DFT results

La2CuO4 (Cmce), Sc substituting for La, 1 in 8 / DFT-LDA (remark: doubtful: it includes the strain energy of another functional's geometry) / energy of substitution 0.44 eV
ErAgTe2 (P-421m), (001) surface, 9.4 Å film / PBEsol+U / max. atomic spin moment ms 2.915 Bohr magnetons
Ru₂SrO₆ (101̄1) (P3̄1m, No. 162), film thickness 6.8 Å / HSE06 hybrid DFT / theoretical electronic band gap 0.60 eV; vs measured: bulk Ru2SrO6 (P-31m): band gap = 0.4 eV (single crystal, 10 K, Ru L3 RIXS)
Zn₃MgCa₂ (R3̄m, No. 166) / r2SCAN meta-GGA / electronic DOS in a window of about ±0.4 eV centered on the Fermi energy 0.547 states/eV per atom
RuSn₄P₄ (P1, No. 1) / HSE06 hybrid DFT / theoretical electronic band gap 1.35 eV
Co4Ni5 (I4/mmm), (100) surface, 7.4 Å film / HSE06 hybrid DFT / theoretical electronic band gap 0.00 eV
CsCl-type zirconium cobalt / PBEsol+SOC (remark: not the ground state) / net spin moment 0.32 μ_B/atom
WTi₄Hf (Cmmm, No. 65) / HISS / theoretical electronic band gap 0.00 eV
Ga₃InP₂As₂ (R3m, No. 160), neutral Ga on the P site (site 3 of 4), 48-site supercell / BLYP (remark: doubtful) / total spin magnetic moment of the cell 0.296 Bohr magnetons / max. atomic spin moment ms 0.066 Bohr magnetons
Cu₂Mg₂Ca (0 0 1) (C2/m, No. 12), film thickness 10.0 Å / HSE12s / theoretical electronic band gap 0.00 eV
AlInCu₂S₄ (I4̄2m, No. 121), Zn on the Cu site, 1-in-8 replacement / HSE06 hybrid DFT (remark: doubtful: it includes the strain energy of another functional's geometry) / energy of substitution 0.80 eV
ScNiAlO4 (Imma) / TASK (remark: not the ground state) / max. atomic spin moment ms 1.668 Bohr magnetons